Simulation summary

Formula & Space group & Case & lab value & Functional & Volume [Å³ per atom] \\
\hline
dhcp Al & P63/mmc & +2.25% biaxial strain in the (0001) plane & unstrained Al (Fm-3m): volume 16.41 Å³/atom (diffraction) & LDA & 16.3 \\
GaZn2Zr & P63/mmc & - & - & r²SCAN & 16.8 \\
Cr & P63/mmc & - & Cr (Im-3m): volume 11.99 Å³/atom (diffraction) & MS0 & 11.5 \\
Bi2Sn2Mg & Cmc21 & - & - & PBEsol & 28.0 \\
Cu2SiSe3 & P21/c & - & - & r²SCAN & 20.7 \\
NbZrC & P-3m1 & at 2.5 GPa & - & r2SCAN-L & 15.4 \\
PdZr2Si2 & Immm & +3% uniaxial strain along [010] & - & PET-MAD-S 1.6 (machine-learned potential) & 17.1 \\
ordered Mg0.25Zn0.5Hg0.25Se & Ama2 & - & - & PBEsol & 24.8 \\
NbF5 & P4/n & at 6 GPa & NbF5 (C2/m) at ambient pressure: volume 14.72 Å³/atom (diffraction) & rev-vdW-DF2 & 11.6 \\
LiYbCd & P-6m2 & - & - & PBEsol & 24.1 \\
TaYS4 & P2/m & - & - & r2SCAN+D3(BJ) & 22.9 \\
C2H5N3O3 & Cc & at 2 GPa & C2H5N3O3 (Cc) at ambient pressure: volume 8.42 Å³/atom (77 K, diffraction) & rVV10 & 7.7 \\
Ti2Te3 & R-3 & -1.5% biaxial strain in the (10-10) plane & - & PBEsol & 23.4 \\
CoRh3 & Pm-3m & -1.5% uniaxial strain along [110] & - & PBEsol & 12.8 \\
PbMg2Se2Te & Immm & +2.25% uniaxial strain along [001] & - & PBEsol & 25.6 \\
PbBa2Te3 & P-3m1 & +2% biaxial strain in the (0001) plane & - & HSE06 & 41.3 \\